First-principles data

compound; space group; system; functional; remark; theoretical bandgap energy [eV]; measured
Ca2TiSnO6; P4/mmm; at 9 GPa; PBEsol; -; 2.0; -
cubic perovskite TiBaO3; -; -1.6% biaxial strain in the (001) plane; GW (G0W0@PBEsol); -; 3.2; unstrained TiBaO3 (Pm-3m): band gap 3.41 eV (thermal gap from high-temperature equilibrium conductivity (above 600 C), conductivity minimum vs PO2)
triclinic SnGeSi2O8; P1; -2.4% biaxial strain in the (001) plane; HSE06@PBE; -; 5.0; -
monoclinic HfGe2Si3N8; Pm; +1.6% biaxial strain in the (100) plane; r2SCAN; -; 3.2; -
PbSc2B2Se7; R32; -; PBE; -; 1.9; -
trigonal MoSSe; P-3m1; -; LDA; -; 0.6; MoSSe (Janus 1H monolayer, P3m1): optical gap 1.75 eV (monolayer, 77 K, photoluminescence)
tetragonal Be2Li2GeS; P4mm; -; GW (G0W0@LDA); -; 0.9; -
trigonal RuTa4S8; P-3m1; -1.5% biaxial strain in the (0001) plane; LDA+SOC; -; 0.0; -
monoclinic AlB3N3P; Cm; -0.5% uniaxial strain along [001]; LDA; -; 0.0; -
orthorhombic Ge2CO6; C222; -; PBE0@PBE; -; 6.3; -
LuNi2Ge2; I4/mmm; -; r2SCAN; -; 0.0; -
trigonal Ga4TeSeS2; P3m1; -; rVV10; -; 0.2; -
hexagonal TcN; P6_3/mmc; -; LDA; -; 0.0; -
W2MoTe6; -; sheet; HSEsol; -; 1.7; -
orthorhombic WHfO5; Pmma; at 2.5 GPa; PBEsol; doubtful: the gap is so narrow that the bands may be crossed or inverted; 0.1; -
cubic AgW; Pm-3m; -; PBE; -; 0.0; -
thortveitite-type Mn2P2O7; C2/m; +1% biaxial strain in the (100) plane; LDA; -; 1.2; -
orthorhombic B3P2Sb; Cmc2_1; -; LDA; -; 0.5; -
ordered WSe0.5Te1.5; -; nanosheet; LDA; -; 1.3; -
zinc blende AgI; -; started as I-4m2; SCAN; -; 1.7; band gap 2.8 eV (zincblende)
trigonal SnHfS3Se; P3m1; +2.4% uniaxial strain along [1-100]; r²SCAN+rVV10; -; 0.8; -
trigonal Ga3InSe2S2; P3m1; +3.6% biaxial strain in the (10-10) plane; r²SCAN+rVV10; -; 1.1; -
GaAl2N3; Pmmn; -; r2SCAN; -; 3.3; GaAl2N3 (alloy, P63mc): band gap 4.87 eV (film, optical transmittance and reflectance)
rhombohedral NbTaLi2O6; R3; -1.5% biaxial strain in the (0001) plane, other dimensions held; PBEsol; -; 4.1; -